1. Ni2MnGa (I4/mmm), (100) surface, 5.6 Å film: MS0 magnetic moment per atom 1.18 Bohr magnetons per atom
2. HfTiP (P31m), neutral P vacancy (next to 6 Hf and 3 Ti), 27-atom cell, from the pure elements: PET-OMAD-S (machine-learned potential) E_form 4.69 eV
3. B3P2Sb (P3m1), neutral P vacancy (site 4 of 4), 48-atom cell: r²SCAN total spin moment per cell 1 μB
4. SnCuCa (No. 62), arsenic dopant on a tin site, 1 in 8: LDA (remark: doubtful: it includes the strain energy of another functional's geometry) substitutional energy -0.64 eV
5. AcOH (110) (No. 216), 4.1 Å film: HSE06 height difference between the highest and lowest nuclei in the film 2.541 Å, shortest interatomic distance 2.310 Å
6. braggite (Pt3PdS4): HSE06 computed max. energy gap near EF 1.220 eV, computed energy gap between occupied and unoccupied states 1.220 eV
7. In5Ni (No. 140), germanium dopant on an indium site (10-fold site), 1 in 20: N12 (remark: doubtful) density of electronic states g(E) within roughly 0.4 eV on either side of the Fermi level 0.365 states/eV per atom
8. CuLi3Cl4 (11-20) (No. 160), 3.8 Å film: HSE06 VBM depth below vacuum 7.06 eV
9. Bi2AlIn (110) (No. 122), 9.3 Å film: r²SCAN surface energy 0.39 J/m2
10. HfIn2MnO6 (No. 146), neutral hafnium on the manganese site, 40-atom cell: PBEsol0 computed max. energy gap near EF 2.129 eV, computed energy gap between occupied and unoccupied states 2.129 eV, total spin moment per cell 15 μB, largest local spin magnetic moment μ_spin 4.565 μB
11. Ru2MnTa3 (No. 123): MACE-MPA-0 (machine-learned potential) atomic volume 15.3 A^3/atom
12. Sn3La5O (No. 69), sulfur dopant on an oxygen site, 1 in 4: HSE06 (remark: doubtful: it includes the strain energy of another functional's geometry) substitutional energy 2.89 eV
13. GaFrP (No. 71), neutral gallium on the phosphorus site, 30-atom cell, from the pure elements: HSE06 (remark: doubtful: it includes the strain energy of another functional's geometry) E_form 1.77 eV
14. beta-cristobalite SiO2 (I-42d): HSE06 median optical excitation energy 15.82 eV
15. GaIn7P4As4 (No. 25), neutral oxygen at an interstitial site, 32-atom cell, from the pure elements: rMS-RPBEl (remark: doubtful: it includes the strain energy of another functional's geometry) E_form -1.06 eV
16. FeCr3Mo2 (No. 166), vanadium dopant on a molybdenum site, 1 in 8: MACE-MPA-0 (machine-learned potential) substitutional energy -0.28 eV
17. AgIn6Bi (P4/mmm): r²SCAN atomic volume 25.9 A^3/atom
18. Zn3MgO4 (No. 139): HSE06 computed direct gap Eg,dir 4.319 eV [observed: Zn3MgO4 (alloy, P63mc): band gap = 3.83 eV (film, optical absorption)]
19. CaSrPb2Te4 (No. 10): LDA electron effective mass 0.18 m0
20. GaTa2C MAX phase, cobalt dopant on a tantalum site, 1 in 16: LDA density of electronic states g(E) within roughly 0.4 eV on either side of the Fermi level 0.404 states/eV per atom
21. MgIr2In (P4/mmm), neutral In vacancy, 32-atom cell, from the pure elements: r²SCAN E_form 4.11 eV
22. CuTaTi (No. 129): EAM (force field) atomic volume 16.2 A^3/atom
23. NiZr2P2 (11-20) (No. 194), 5.6 Å film: r²SCAN+rVV10 density of electronic states g(E) within roughly 0.2 eV on either side of the Fermi level 0.545 states/eV per atom
24. NbTaLi2O6 (No. 25), neutral missing oxygen atom (next to 2 Li, 1 Nb and 1 Ta), 40-atom cell, from the pure elements: PBEsol (remark: doubtful) E_form 5.75 eV